DFT results

Formula	Symmetry	System	Theory	Atomic volume [Å^3/atom]	lab value
AgVO3	R-3	-	DFT-PBEsol	11.6	AgVO3 (C2/c): volume = 14.08 Å³/atom (diffraction)
cubic BaTiO3	-	-	HISS	12.4	volume = 12.89 Å³/atom (diffraction)
trigonal BaCd2P2	P-3m1	-	DFT (r2SCAN)	25.8	-
trigonal InGa2Al3As6	P3m1	-1.6% strain applied along the [11-20] axis	GFN1-xTB (tight binding)	22.3	-